| Crystal | Symmetry | System | Functional | Result | expt. |
|---|---|---|---|---|---|
| KMgAs | P4/nmm | - | HSE06 hybrid DFT | computed Eg^dir 2.00 eV; bandgap calculated with spin–orbit coupling (SOC) 1.86 eV | - |
| Cs2LiLuI6 | Fm-3m | - | r2SCAN meta-GGA | ΔHf -1.64 eV per atom | - |
| A15 Cr3Si | - | - | DFT (PBEsol) | volume 11.1 Å3/atom | volume 11.81 Å³/atom (diffraction) |
| Cs2LiLuBr6 | Fm-3m | - | r2SCAN+rVV10 | net magnetic moment μ 0.00 μ_B/atom | - |
| YCuSe2 | P3m1 | - | r2SCAN meta-GGA | net magnetic moment μ 0.00 μ_B/atom | - |
| Ca2SbCl | R-3m | - | r2SCAN+rVV10 | ΔHf -1.74 eV per atom | - |
| YAgS2 | P3m1 | temperature: 300 | Boltzmann equation in PET-OMAD (on a structure that the potential relaxed and DFT didn't) | direction-averaged lattice thermal conductivity at 300 K from the phonon BTE with a machine-learning interatomic potential 1.20 W/m·K; lattice contribution to the thermal conductivity at 300 K, maximum over all directions (Boltzmann transport, machine-learnt potential) 1.40 W/m·K; min. principal κL (300 K, BTE, MLIP) 0.90 W/m·K; ratio of largest to smallest principal lattice thermal conductivity at 300 K from the phonon Boltzmann equation with a machine-learnt potential 1.62; Tr(κL)/3 of the isotope-pure crystal at 300 K from the phonon Boltzmann equation with an ML interatomic potential 1.20 W/m·K; average fractional linewidth Γ/ω at T = 300 K from the phonon BTE with an ML potential 6.1 % | - |
| NaNiH3 | Pm-3m | - | r2SCAN meta-GGA | highest magnetic moment on any atom 0.84 Bohr magnetons; magnetisation μ0M 0.00 T; ferromagnetic stabilization energy relative to the lowest competing magnetic order -70 meV per magnetic atom | - |